First-principles data

compound	space group	case	measured	functional	WF [eV]
Zr$_3$Ni$_2$Si$_3$	Pnma	(102) slab, spin-paired calculation	-	DFT-r2SCAN	3.64
Fe$_3$Al	P4/mmm	(102) slab	-	DFT-r2SCAN	4.74
Zr$_2$Ti$_5$Al$_{13}$	P4/mmm	(115) slab	-	DFT-r2SCAN	4.33
2H-TaS$_2$	-	(0001) slab	TaS2 (P63/mmc): work function 5.6 eV	r2SCAN+rVV10	5.99
WPt2	Immm	(110) surface	-	DFT-r2SCAN	5.33
Y2AgGa	Fm-3m	(111) surface	-	DFT-r2SCAN	3.10
OsZnSi	Fdd2	(010) slab	-	DFT-r2SCAN	4.66
D019 Ni$_3$Sn	-	(21-30) slab, spin-paired calculation	-	DFT-r2SCAN	4.35
Hf$_2$Mo$_3$N$_6$	P6$_3$/mcm	(11-22) slab	-	DFT-r2SCAN	4.24
AgTcO$_3$	R-3c	(01-18) slab	-	DFT-r2SCAN	4.99
Ti$_3$Mo$_2$Tc$_2$	Cmcm	(021) slab	-	DFT-r2SCAN	4.05
Li$_2$Sc$_2$ThZr$_4$N$_8$	P-3m1	(0001) slab	-	DFT-r2SCAN	1.42
RhTe	P63/mmc	(10-11) surface	-	r2SCAN+rVV10	4.71
LiSn$_4$Se$_8$	F-43m	(100) slab	-	DFT-r2SCAN	4.89
BaSb$_3$	C2/m	(001) slab	-	r2SCAN+rVV10	2.84
Sc$_2$Tc	I4/mmm	(001) slab	-	DFT-r2SCAN	3.03